RPBE run on CsSbSe2 [P21/c] finished: volume = 43.8 Å³ per atom; vs measured: volume = 35.65 Å³/atom (diffraction)